According to GW (G₀W₀@r²SCAN), TeO3 (Pnma) has a calculated energy band gap of 3.31 eV. When TeO3 (VF3-type rhombohedral (phase I, beta-TeO3), R-3c) is measured, the band gap is 3.25 eV (powder).
At the HSE06 level, monoclinic C16H10ClN3O2Zn (P21/m) shows a calculated energy band gap of 3.37 eV.